Simulation summary

Within revPBE, TiAu2 (I4/mmm) is found to have a volume of 17.5 Å³/atom. Experiment gives TiAu2 (I4/mmm) a volume of 16.74 Å³/atom (diffraction). Within HSE06+D3, Cs2MgSn3Se8 (P2_12_12_1) is found to have a volume of 31.6 Å³/atom. As measured, it has a volume of 33.29 Å³/atom (293 K, diffraction). Within revTPSS, InBr3 (C2/m) (remark: it relaxed far from the starting structure) is found to have a calculated band gap of 3.17 eV. Within GGA-PBE, rhodochrosite (MnCO3) is found to have a calculated band gap of 2.45 eV. antifluorite Mg2Si was studied in r2SCAN+D4, where its static dielectric constant equals 19.4. As measured, it has a static permittivity of 20. Within r2SCAN meta-GGA, wulfenite (PbMoO4) (I41/a) is found to have a volume of 15.0 Å³/atom. In the lab, it shows a volume of 14.90 Å³/atom (diffraction). NaV2O4 (C2/c) was studied in HSE06 hybrid DFT, where its volume equals 11.8 Å³/atom. Experimentally, it has a volume of 11.58 Å³/atom (293 K, diffraction). RbTiO(PO4) (Pna21) was studied in HSEsol, where its isotropic shear modulus equals 58.4 GPa, its isotropic Young's modulus equals 145 GPa, its isotropic Poisson's ratio equals 0.243, its elastic constant C11 equals 176 GPa, its elastic constant C12 equals 46.4 GPa and its elastic constant C13 equals 51.5 GPa. zinc-blende GaSb was studied in optB88-vdW, where its isotropic shear modulus equals 28.4 GPa, its isotropic Young's modulus equals 70.4 GPa, its isotropic Poisson's ratio equals 0.239, its elastic constant C11 equals 71.4 GPa, its elastic constant C12 equals 31.8 GPa and its elastic constant C13 equals 31.8 GPa. Measurements on it find a shear modulus of 34 GPa (polycrystal, 298 K), a Young's modulus of 76 GPa (sphalerite), a Poisson's ratio of 0.3 (sphalerite), a C11 of 89.7 GPa (single crystal, 298 K, adiabatic) and a C12 of 40.4 GPa (cubic, 298 K). Within r2SCAN meta-GGA, Gd2O3 (Ia-3) is found to have a lattice constant a of 10.801 Å. In the lab, Gd2O3 (Ia-3) shows a = 10.817 Å (bixbyite). Within GGA-PBE, chalcopyrite AgFeSe2 is found to have a formation energy of -0.17 eV/atom. RbCoF3 (Pm-3m) was studied in r2SCAN+D3, where its lattice constant a equals 4.097 Å. As measured, it has a = 4.141 Å. Within r2SCAN+D4, LiNbO3-type LiTaO3 is found to have a volume of 10.4 Å³/atom. In the lab, it shows a volume of 10.56 Å³/atom (diffraction). Within DFT-LDA, orthorhombic BeSiN2 (Pna21) is found to have a formation energy of -1.55 eV/atom. Within HSE06+D3, AuCu3-type YPt3 is found to have a formation energy of -1.16 eV/atom. As measured, it has a formation enthalpy of -348 kJ/mol (give or take 0.021, by direct synthesis calorimetry). Pr2Te4O11 (C2/c) was studied in HSE06 hybrid DFT, where its formation energy equals -1.81 eV/atom.